Computed values

Within Boltzmann equation in r2SCAN+U, Pt3TiO8 [P-1] (temperature: 300, grain: 50) is found to have an orientation-averaged phonon thermal conductivity at T = 300 K from r²SCAN+U Boltzmann transport calculations of 28.25 W/(m·K), a lattice thermal conductivity along the least conductive direction at 300 K (BTE, r2SCAN+U) of 13.11 W/(m·K), a lattice thermal conductivity anisotropy κ_max/κ_min at 300 K (r2SCAN+U, BTE) of 3.60, a mean phonon Γ/ω at 300 K (r2SCAN+U BTE) of 0.63 %, an off-diagonal share of the phonon thermal conductivity at 300 K in an r2SCAN+U BTE calculation of 0.70 % and an average κ_lat (r2SCAN+U, 300 K, grain size 50 nm) of 7.8 W/(m·K).

orthorhombic Mg3 Mn1 O4 [#65] (temperature: 300) was studied in Boltzmann equation in r2SCAN+U (remark: without scattering by spins), where its orientation-averaged phonon thermal conductivity at T = 300 K from r²SCAN+U Boltzmann transport calculations equals 19.38 W/(m·K), its smallest eigenvalue of the κ_lat tensor (r2SCAN+U, T = 300 K) equals 17 W/(m·K) and its lattice thermal conductivity anisotropy κ_max/κ_min at 300 K (r2SCAN+U, BTE) equals 1.30.

Within Boltzmann equation in r2SCAN+U, cubic Cu3 O6 W1 [#205] (temperature: 300) (remark: without scattering by spins) is found to have an orientation-averaged phonon thermal conductivity at T = 300 K from r²SCAN+U Boltzmann transport calculations of 1.56 W/(m·K), a lattice thermal conductivity along the least conductive direction at 300 K (BTE, r2SCAN+U) of 1.56 W/(m·K) and a lattice thermal conductivity anisotropy κ_max/κ_min at 300 K (r2SCAN+U, BTE) of 1.00.

Within Boltzmann equation in r2SCAN+U, monoclinic O6 Pt2 V1 [#12] (temperature: 300, grain: 50) (remark: without scattering by spins) is found to have an orientation-averaged phonon thermal conductivity at T = 300 K from r²SCAN+U Boltzmann transport calculations of 8.37 W/(m·K), a lattice thermal conductivity along the least conductive direction at 300 K (BTE, r2SCAN+U) of 4.82 W/(m·K), a lattice thermal conductivity anisotropy κ_max/κ_min at 300 K (r2SCAN+U, BTE) of 2.30 and an average κ_lat (r2SCAN+U, 300 K, grain size 50 nm) of 3.0 W/(m·K).

Within Boltzmann equation in r2SCAN+U, orthorhombic Cu2 Hf1 Mg1 O4 [#58] (temperature: 300) is found to have an orientation-averaged phonon thermal conductivity at T = 300 K from r²SCAN+U Boltzmann transport calculations of 7.22 W/(m·K), a smallest eigenvalue of the κ_lat tensor (r2SCAN+U, T = 300 K) of 6.10 W/(m·K), a lattice thermal conductivity anisotropy κ_max/κ_min at 300 K (r2SCAN+U, BTE) of 1.48, a mean phonon Γ/ω at 300 K (r2SCAN+U BTE) of 2.07 % and an off-diagonal share of the phonon thermal conductivity at 300 K in an r2SCAN+U BTE calculation of 3.91 %.

Within Boltzmann equation in r2SCAN+U, hexagonal F1 Mo1 O2 [#176] (temperature: 300) (remark: without scattering by spins) is found to have an orientation-averaged phonon thermal conductivity at T = 300 K from r²SCAN+U Boltzmann transport calculations of 3.34 W/(m·K).

monoclinic Na1 Ni3 O6 [#12] (temperature: 300) was studied in Boltzmann equation in r2SCAN+U (remark: without scattering by spins), where its orientation-averaged phonon thermal conductivity at T = 300 K from r²SCAN+U Boltzmann transport calculations equals 13.85 W/(m·K), its smallest eigenvalue of the κ_lat tensor (r2SCAN+U, T = 300 K) equals 1.68 W/(m·K) and its κ_lat anisotropy (most conductive over least conductive direction) at T = 300 K calculated with r2SCAN+U equals 11.9.

orthorhombic Mo1 O4 P1 [#63] (temperature: 300) was studied in Boltzmann equation in r2SCAN+U (remark: without scattering by spins), where its orientation-averaged phonon thermal conductivity at T = 300 K from r²SCAN+U Boltzmann transport calculations equals 25.47 W/(m·K), its smallest eigenvalue of the κ_lat tensor (r2SCAN+U, T = 300 K) equals 19.5 W/(m·K) and its lattice thermal conductivity anisotropy κ_max/κ_min at 300 K (r2SCAN+U, BTE) equals 1.63.

tetragonal Ni1 O2 Zn1 [#123] (temperature: 300, grain: 20) was studied in Boltzmann equation in r2SCAN+U (remark: without scattering by spins), where its orientation-averaged phonon thermal conductivity at T = 300 K from r²SCAN+U Boltzmann transport calculations equals 19.92 W/(m·K), its lattice thermal conductivity along the least conductive direction at 300 K (BTE, r2SCAN+U) equals 18.72 W/(m·K), its lattice thermal conductivity anisotropy κ_max/κ_min at 300 K (r2SCAN+U, BTE) equals 1.10 and its average κ_lat (r2SCAN+U, 300 K, grain size 20 nm) equals 5.9 W/(m·K).

monoclinic Cs1 Na1 O12 Si4 V2 [#12] (temperature: 300) was studied in Boltzmann equation in r2SCAN+U (remark: without scattering by spins), where its orientation-averaged phonon thermal conductivity at T = 300 K from r²SCAN+U Boltzmann transport calculations equals 11.66 W/(m·K), its smallest eigenvalue of the κ_lat tensor (r2SCAN+U, T = 300 K) equals 1.50 W/(m·K) and its κ_lat anisotropy (most conductive over least conductive direction) at T = 300 K calculated with r2SCAN+U equals 11.6.

delafossite AgFeO2 [R-3m] (temperature: 300) was studied in Boltzmann equation in r2SCAN+U (remark: without scattering by spins), where its orientation-averaged phonon thermal conductivity at T = 300 K from r²SCAN+U Boltzmann transport calculations equals 20.59 W/(m·K), its smallest eigenvalue of the κ_lat tensor (r2SCAN+U, T = 300 K) equals 17.34 W/(m·K) and its κ_lat anisotropy (most conductive over least conductive direction) at T = 300 K calculated with r2SCAN+U equals 1.6.

Within Boltzmann equation in r2SCAN+U, trigonal Al1 Be3 Cu1 O5 [#156] (temperature: 300, grain: 20) is found to have an orientation-averaged phonon thermal conductivity at T = 300 K from r²SCAN+U Boltzmann transport calculations of 83.87 W/(m·K), a lattice thermal conductivity along the least conductive direction at 300 K (BTE, r2SCAN+U) of 30.45 W/(m·K), a lattice thermal conductivity anisotropy κ_max/κ_min at 300 K (r2SCAN+U, BTE) of 3.63, a mean phonon Γ/ω at 300 K (r2SCAN+U BTE) of 0.48 %, an off-diagonal share of the phonon thermal conductivity at 300 K in an r2SCAN+U BTE calculation of 0.24 % and an average κ_lat (r2SCAN+U, 300 K, grain size 20 nm) of 22.6 W/(m·K).

Within Boltzmann equation in r2SCAN+U, cubic O2 W1 [#225] (temperature: 300) (remark: without scattering by spins) is found to have an orientation-averaged phonon thermal conductivity at T = 300 K from r²SCAN+U Boltzmann transport calculations of 45.12 W/(m·K), a lattice thermal conductivity along the least conductive direction at 300 K (BTE, r2SCAN+U) of 45.12 W/(m·K) and a lattice thermal conductivity anisotropy κ_max/κ_min at 300 K (r2SCAN+U, BTE) of 1.00.

Within Boltzmann equation in r2SCAN+U, delafossite CuFeO2 (temperature: 300) (remark: without scattering by spins) is found to have an orientation-averaged phonon thermal conductivity at T = 300 K from r²SCAN+U Boltzmann transport calculations of 22.17 W/(m·K), a smallest eigenvalue of the κ_lat tensor (r2SCAN+U, T = 300 K) of 16.52 W/(m·K) and a κ_lat anisotropy (most conductive over least conductive direction) at T = 300 K calculated with r2SCAN+U of 2. When it is measured, the thermal conductivity is 6 W/(m K) (304 K).

Within Boltzmann equation in r2SCAN+U, trigonal O9 Ta2 V4 [#165] (temperature: 300, grain: 50) (remark: without scattering by spins) is found to have an orientation-averaged phonon thermal conductivity at T = 300 K from r²SCAN+U Boltzmann transport calculations of 11.24 W/(m·K), a lattice thermal conductivity along the least conductive direction at 300 K (BTE, r2SCAN+U) of 10.23 W/(m·K), a lattice thermal conductivity anisotropy κ_max/κ_min at 300 K (r2SCAN+U, BTE) of 1.15 and an average κ_lat (r2SCAN+U, 300 K, grain size 50 nm) of 4.0 W/(m·K).

Within Boltzmann equation in r2SCAN+U, infinite-layer SrFeO2 (temperature: 300) (remark: without scattering by spins) is found to have an orientation-averaged phonon thermal conductivity at T = 300 K from r²SCAN+U Boltzmann transport calculations of 7.48 W/(m·K), a smallest eigenvalue of the κ_lat tensor (r2SCAN+U, T = 300 K) of 4.87 W/(m·K) and a κ_lat anisotropy (most conductive over least conductive direction) at T = 300 K calculated with r2SCAN+U of 1.8.

Within Boltzmann equation in r2SCAN+U, orthorhombic Cu10 O6 Sr1 [#41] (temperature: 300) is found to have an orientation-averaged phonon thermal conductivity at T = 300 K from r²SCAN+U Boltzmann transport calculations of 0.97 W/(m·K), a lattice thermal conductivity along the least conductive direction at 300 K (BTE, r2SCAN+U) of 0.84 W/(m·K), a lattice thermal conductivity anisotropy κ_max/κ_min at 300 K (r2SCAN+U, BTE) of 1.31, a r2SCAN+U average phonon linewidth-to-frequency ratio at 300 K of 3.8 % and an off-diagonal share of the phonon thermal conductivity at 300 K (Hubbard-corrected r2SCAN) of 43 %.

Within Boltzmann equation in r2SCAN+U, cubic Cu2O(SeO3) (temperature: 300) (remark: without scattering by spins) is found to have an orientation-averaged phonon thermal conductivity at T = 300 K from r²SCAN+U Boltzmann transport calculations of 0.77 W/(m·K), a lattice thermal conductivity along the least conductive direction at 300 K (BTE, r2SCAN+U) of 0.77 W/(m·K) and a lattice thermal conductivity anisotropy κ_max/κ_min at 300 K (r2SCAN+U, BTE) of 1.00.

Within Boltzmann equation in r2SCAN+U, rhombohedral Al1 B2 Co1 O6 [#148] (temperature: 300, grain: 20) is found to have an orientation-averaged phonon thermal conductivity at T = 300 K from r²SCAN+U Boltzmann transport calculations of 47.55 W/(m·K), a lattice thermal conductivity along the least conductive direction at 300 K (BTE, r2SCAN+U) of 40.93 W/(m·K), a lattice thermal conductivity anisotropy κ_max/κ_min at 300 K (r2SCAN+U, BTE) of 1.24, a mean phonon Γ/ω at 300 K (r2SCAN+U BTE) of 0.50 %, an off-diagonal share of the phonon thermal conductivity at 300 K in an r2SCAN+U BTE calculation of 1.00 % and an average κ_lat (r2SCAN+U, 300 K, grain size 20 nm) of 13.7 W/(m·K).

Within Boltzmann equation in r2SCAN+U, trirutile NiTa2O6 (remark: without scattering by spins) is found to have an orientation-averaged phonon thermal conductivity at T = 300 K from r²SCAN+U Boltzmann transport calculations of 6.73 W/(m·K) and an average κ_lat (r2SCAN+U, 300 K, grain size 20 nm) of 3.4 W/(m·K).

Within Boltzmann equation in r2SCAN+U, cubic O7 W2 Zr2 [#227] (temperature: 300) (remark: without scattering by spins) is found to have an orientation-averaged phonon thermal conductivity at T = 300 K from r²SCAN+U Boltzmann transport calculations of 5.32 W/(m·K), a lattice thermal conductivity along the least conductive direction at 300 K (BTE, r2SCAN+U) of 5.32 W/(m·K) and a lattice thermal conductivity anisotropy κ_max/κ_min at 300 K (r2SCAN+U, BTE) of 1.00.

Within Boltzmann equation in r2SCAN+U, rhombohedral Ag7 Au6 Co7 Mg3 O26 Pt3 [#146] (temperature: 300, grain: 50) is found to have an orientation-averaged phonon thermal conductivity at T = 300 K from r²SCAN+U Boltzmann transport calculations of 11.89 W/(m·K), a lattice thermal conductivity along the least conductive direction at 300 K (BTE, r2SCAN+U) of 10.39 W/(m·K), a lattice thermal conductivity anisotropy κ_max/κ_min at 300 K (r2SCAN+U, BTE) of 1.43, a mean phonon Γ/ω at 300 K (r2SCAN+U BTE) of 0.55 % and an average κ_lat (r2SCAN+U, 300 K, grain size 50 nm) of 4.3 W/(m·K).

Cu2V2O7 [Pnma] (temperature: 300) was studied in Boltzmann equation in r2SCAN+U (remark: without scattering by spins), where its orientation-averaged phonon thermal conductivity at T = 300 K from r²SCAN+U Boltzmann transport calculations equals 1.71 W/(m·K), its lattice thermal conductivity along the least conductive direction at 300 K (BTE, r2SCAN+U) equals 1.60 W/(m·K) and its lattice thermal conductivity anisotropy κ_max/κ_min at 300 K (r2SCAN+U, BTE) equals 1.11.

NiGa2O4 [Imma] (temperature: 300) was studied in Boltzmann equation in r2SCAN+U (remark: without scattering by spins), where its orientation-averaged phonon thermal conductivity at T = 300 K from r²SCAN+U Boltzmann transport calculations equals 36.49 W/(m·K), its smallest eigenvalue of the κ_lat tensor (r2SCAN+U, T = 300 K) equals 36.2 W/(m·K) and its lattice thermal conductivity anisotropy κ_max/κ_min at 300 K (r2SCAN+U, BTE) equals 1.01. When NiGa2O4 (alloy, Fd-3m) is measured, the thermal conductivity is 4 W/(m K) (film, 40 nm, 295 K, time-domain thermoreflectance).

tetragonal K1 Mg2 O12 Pb2 V3 [#142] (temperature: 300) was studied in Boltzmann equation in r2SCAN+U, where its orientation-averaged phonon thermal conductivity at T = 300 K from r²SCAN+U Boltzmann transport calculations equals 1.05 W/(m·K), its lattice thermal conductivity along the least conductive direction at 300 K (BTE, r2SCAN+U) equals 1.00 W/(m·K), its lattice thermal conductivity anisotropy κ_max/κ_min at 300 K (r2SCAN+U, BTE) equals 1.08, its r2SCAN+U average phonon linewidth-to-frequency ratio at 300 K equals 4.5 % and its off-diagonal share of the phonon thermal conductivity at 300 K (Hubbard-corrected r2SCAN) equals 63 %.

monoclinic Cu1 Li1 O2 [#12] (temperature: 300) was studied in Boltzmann equation in r2SCAN+U, where its orientation-averaged phonon thermal conductivity at T = 300 K from r²SCAN+U Boltzmann transport calculations equals 15.46 W/(m·K), its smallest eigenvalue of the κ_lat tensor (r2SCAN+U, T = 300 K) equals 5.65 W/(m·K), its κ_lat anisotropy (most conductive over least conductive direction) at T = 300 K calculated with r2SCAN+U equals 5.8, its r2SCAN+U average phonon linewidth-to-frequency ratio at 300 K equals 3.6 % and its off-diagonal share of the phonon thermal conductivity at 300 K in an r2SCAN+U BTE calculation equals 2.05 %.

Within Boltzmann equation in r2SCAN+U, trigonal Cs1 Cu3 O2 [#164] (temperature: 300) is found to have an orientation-averaged phonon thermal conductivity at T = 300 K from r²SCAN+U Boltzmann transport calculations of 1.23 W/(m·K), a lattice thermal conductivity along the least conductive direction at 300 K (BTE, r2SCAN+U) of 0.49 W/(m·K), a lattice thermal conductivity anisotropy κ_max/κ_min at 300 K (r2SCAN+U, BTE) of 3.29, a mean phonon Γ/ω at 300 K (r2SCAN+U BTE) of 4.03 % and an off-diagonal share of the phonon thermal conductivity at 300 K in an r2SCAN+U BTE calculation of 12.82 %.

Within Boltzmann equation in r2SCAN+U, tetragonal Ag1 Cu1 O2 [#88] (temperature: 300) is found to have an orientation-averaged phonon thermal conductivity at T = 300 K from r²SCAN+U Boltzmann transport calculations of 4.13 W/(m·K), a lattice thermal conductivity along the least conductive direction at 300 K (BTE, r2SCAN+U) of 3.91 W/(m·K), a lattice thermal conductivity anisotropy κ_max/κ_min at 300 K (r2SCAN+U, BTE) of 1.17, a mean phonon Γ/ω at 300 K (r2SCAN+U BTE) of 1.55 % and an off-diagonal share of the phonon thermal conductivity at 300 K in an r2SCAN+U BTE calculation of 8.00 %.

Within Boltzmann equation in r2SCAN+U+rVV10, orthorhombic F6 Mo1 O2 Sn1 [#38] (temperature: 300) is found to have an orientation-averaged phonon thermal conductivity at T = 300 K from r²SCAN+U Boltzmann transport calculations of 4.45 W/(m·K), a smallest principal value of the r2SCAN+U+vdW lattice thermal conductivity tensor at 300 K of 1.55 W/(m·K), a lattice thermal conductivity anisotropy κ_max/κ_min at 300 K (r2SCAN+U, BTE) of 3.85, a mean phonon linewidth normalized by frequency (Γ/ω) at T = 300 K in r2SCAN+U with dispersion corrections of 2.6 % and an off-diagonal share of the phonon thermal conductivity at 300 K in an r2SCAN+U BTE calculation of 7.51 %.

Within Boltzmann equation in r2SCAN+U, Mg2W3O8 [P63mc] (temperature: 300, grain: 50) is found to have an orientation-averaged phonon thermal conductivity at T = 300 K from r²SCAN+U Boltzmann transport calculations of 19.49 W/(m·K), a lattice thermal conductivity along the least conductive direction at 300 K (BTE, r2SCAN+U) of 11.53 W/(m·K), a lattice thermal conductivity anisotropy κ_max/κ_min at 300 K (r2SCAN+U, BTE) of 2.03, a mean phonon Γ/ω at 300 K (r2SCAN+U BTE) of 0.80 %, an off-diagonal share of the phonon thermal conductivity at 300 K in an r2SCAN+U BTE calculation of 1.51 % and an average κ_lat (r2SCAN+U, 300 K, grain size 50 nm) of 6.6 W/(m·K).

Ni2SiO4 spinel (temperature: 300, grain: 20) was studied in Boltzmann equation in r2SCAN+U (remark: without scattering by spins), where its orientation-averaged phonon thermal conductivity at T = 300 K from r²SCAN+U Boltzmann transport calculations equals 28.06 W/(m·K), its lattice thermal conductivity along the least conductive direction at 300 K (BTE, r2SCAN+U) equals 28.06 W/(m·K), its lattice thermal conductivity anisotropy κ_max/κ_min at 300 K (r2SCAN+U, BTE) equals 1.00 and its average κ_lat (r2SCAN+U, 300 K, grain size 20 nm) equals 7.0 W/(m·K).

Within Boltzmann equation in r2SCAN+U, orthorhombic F2 V1 [#31] (temperature: 300) (remark: without scattering by spins) is found to have an orientation-averaged phonon thermal conductivity at T = 300 K from r²SCAN+U Boltzmann transport calculations of 7.59 W/(m·K), a smallest eigenvalue of the κ_lat tensor (r2SCAN+U, T = 300 K) of 3.07 W/(m·K) and a κ_lat anisotropy (most conductive over least conductive direction) at T = 300 K calculated with r2SCAN+U of 4.7.